First-principles data

Compound & Symmetry & Case & Theory & Remark & Formation energy per atom [eV/atom] & lab value \\
\hline
Ni7PdGe4Si4 & Pm & - & AM05 & doubtful: it includes the strain energy of another functional's geometry & -0.48 & - \\
InAl7N4P4 & Cm & - & PET-OMat-S (machine-learned potential) & - & -0.72 & - \\
ZnPtCa2 & Amm2 & - & PET-OMat-S (machine-learned potential) & - & -0.66 & - \\
MoW & Cmme & - & GGA-PBEsol & - & 0.00 & - \\
Fe5Co2 & Fmmm & - & MACE-MPA-0 (machine-learned potential) & - & 0.00 & - \\
Zr2TiGeO8 & Pmmm & - & MACE-MPA-0 (machine-learned potential) & - & -2.93 & - \\
Nb3S3TeSe2 & - & sheet & GGA-PBEsol & - & -0.91 & - \\
AlGaIn3P5 & R3m & - & PET-OMat-S (machine-learned potential) & - & -0.32 & - \\
AlInCdO4 & R3m & - & MACE-MPA-0+D3(BJ) (machine-learned potential) & - & -2.09 & - \\
Ga2InScO6 & Cm & - & GGA-PBEsol & doubtful: it includes the strain energy of another functional's geometry & -2.23 & - \\
GeBiSbSe4 & R3m & two-dimensional crystal, 1 layer & r2SCAN+rVV10 & doubtful: it includes the strain energy of another functional's geometry & -0.24 & - \\
SnSi3C2Ge2 & P3m1 & - & PET-OMat-S (machine-learned potential) & - & 0.38 & - \\
ilmenite cadmium titanate & R-3 & - & GGA-PBEsol & - & -2.37 & formation enthalpy = -1186.6 kJ/mol (hexagonal, 298 K) \\
YCl3 (yttrium chloride) & C2/m & - & r2SCAN meta-GGA & doubtful: it includes the strain energy of another functional's geometry & -2.63 & formation enthalpy = -232.7 kcal/mol (CrCl3 type, 298 K) \\
FeBi2ScO6 & R3 & - & r2SCAN meta-GGA & not the ground state & -1.99 & - \\
WMoC & P21/c & - & GGA-PBEsol & - & -0.16 & - \\
Pb2ZrTiO6 (PZT 50/50) & Pmm2 & - & r2SCAN meta-GGA & doubtful: it includes the strain energy of another functional's geometry & -2.68 & - \\
WNbS4 & Pm & - & PW91 & doubtful: it includes the strain energy of another functional's geometry & -0.95 & - \\
Ga2TeSe & P6_3mc & - & PET-OMat-S+D3(BJ) (machine-learned potential) & - & -0.41 & - \\
NbOI2 (niobium oxide diiodide) & C2 & two-dimensional crystal, 1 layer & MACE-MPA-0 (machine-learned potential) & doubtful: it includes the strain energy of another functional's geometry & -1.44 & - \\
AlIn2As2Sb & P3m1 & - & GGA-PBEsol & - & -0.16 & - \\
Zr3Se2S4 & - & two-dimensional crystal & GGA-PBEsol & - & -1.49 & - \\
SnGeO4 & Cmmm & - & WC & - & -1.57 & - \\
Nb2ZrCN2 & Immm & - & GGA-PBEsol & - & -1.25 & - \\
Ni5Pt2IrSi4 & P3m1 & - & GGA-PBE & - & -0.48 & - \\
WCu2S2Se2 & Cmm2 & two-dimensional crystal, 1 layer & optB88-vdW & doubtful: it includes the strain energy of another functional's geometry & -0.29 & - \\
Cu4TiZrHf2Si8 & I4mm & - & GGA-PBE & - & -0.47 & - \\
TiSiC2 & P63mc & - & GGA-PBE & - & -0.14 & - \\
PbMgSeTe & R3m & - & r2SCAN meta-GGA & - & -0.86 & - \\
Ni2Si (dinickel silicide) & Fm-3m & - & MACE-MPA-0 (machine-learned potential) & - & -0.40 & Ni2Si (Pnma): formation enthalpy = -141 kJ/mol (thermochemical value of Oelsen and Samson-Himmelstjerna) \\
Al3Cu & Pm-3m & - & PET-OMAD-S (machine-learned potential) & - & -0.03 & - \\
SiGeC2 & P-4m2 & - & r2SCAN meta-GGA & - & -0.01 & - \\